Simulation summary

Y₂SiCrO₈ in I-4; mBJ; me*: 5.00 m₀
BaCaAg₂As₂ in P-3m1, +1.5% uniaxial strain along [11-20], other dimensions held; HSE06; calculated direct gap Eg,dir: 0.439 eV; strain energy: 2.765 meV atom⁻¹; σ_uniaxial (tensile > 0): 1.806 GPa
3R-AgInO₂; r2SCAN+rVV10; calculated direct gap Eg,dir: 1.455 eV; vs measured: smallest direct gap = 3.0 eV (3-layer polytype, powder, diffuse reflectance)
Al₂TiO₅ in Pnnm, on the lattice of Al2SiO5; HSE06; nearest-neighbor distance averaged over all atoms: 1.784 Å; mean distance between the titanium site and the 4 closest atoms: 1.771 Å
Mg₂CdSnSe₄ in C2; HSE06; electronic DOS in a window of about ±0.4 eV centered on the Fermi energy: 0.039 states/eV per atom
BeZn3Se2Te2 in Pmm2; revM11; calculated band gap Eg: 6.9 eV
Ca₂GeS₄ in P2₁/m, -2.4% uniaxial strain along [001]; r²SCAN; strain energy: 3.296 meV atom⁻¹; σ_uniaxial (tensile > 0): -1.863 GPa
ScHf₂TiC₄ in P2/m; r²SCAN; atomic volume: 12 Å^3/atom
Sc₂ZrPd in P4/mmm; r²SCAN; elastic Debye temperature θD: 317.2 K
TiW₂Al₅ in P4/mmm, +0.5% uniaxial strain along [110]; HSE06; electronic DOS in a window of about ±0.2 eV centered on the Fermi energy: 0.331 states/eV per atom
Hf₆NO in R-3; r²SCAN; atomic volume: 17 Å^3/atom
Pt₂TiTeSe₅ in Cm; PBEsol; atomic volume: 21 Å^3/atom